First-principles data

compound  space group  theory  atomic volume [Å³ per atom]  experiment
Cu5Ge2  Cmcm  r²SCAN  13  -
ClIn5S5  No. 11  r²SCAN  24  volume 23.65 Å³/atom (diffraction)